DFT results

tetragonal BrCsNa8 [No. 99] was studied in optB86b-vdW, where its energy of formation equals -0.31 eV per atom.
tetragonal Cu2HgSiTe4 [No. 82] was studied in DFT-r2SCAN, where its energy of formation equals -0.13 eV per atom.
cubic dititanium nitride [No. 227] was studied in DFT-r2SCAN, where its energy of formation equals -1.37 eV per atom. Experiment gives Ti2N (P42/mnm) a formation enthalpy of -397.4 kJ/mol (handbook value quoted as experimental).
monoclinic lithium triborate [No. 4] was studied in DFT-r2SCAN, where its energy of formation equals -2.43 eV per atom. Experiment gives LiB3O5 (orthorhombic, Pna21) a formation enthalpy of -2335.9 kJ/mol (298 K).
Within DFT-r2SCAN, trigonal diiron nitride [No. 164] is found to have an energy of formation of -0.01 eV per atom. Experimentally, Fe2N (orthorhombic, Pbcn) has a formation enthalpy of -3.8 kJ/mol (298 K).
orthorhombic IrY [No. 63] was studied in DFT-r2SCAN, where its energy of formation equals -0.80 eV per atom. As measured, IrY (Pm-3m) has a formation enthalpy of -132 kJ/mol (powder, direct synthesis calorimetry at 1473 K).
orthorhombic B2Ba2HgO6 [No. 61] was studied in r²SCAN0, where its energy of formation equals -2.51 eV per atom.
Tm2TeS2 [Immm] was studied in r²SCAN+rVV10, where its energy of formation equals -2.15 eV per atom.
cubic As3GaO12TiTl2 [No. 198] was studied in DFT-r2SCAN, where its energy of formation equals -1.71 eV per atom.
Within DFT-HSE06, tetragonal CuN2P [No. 122] is found to have an energy of formation of -0.26 eV per atom.
Within DFT-HSE06, rhombohedral Al2C3N6 [No. 167] is found to have an energy of formation of -0.42 eV per atom.
Within DFT-PBEsol, orthorhombic copper metavanadate [No. 60] is found to have an energy of formation of -1.93 eV per atom.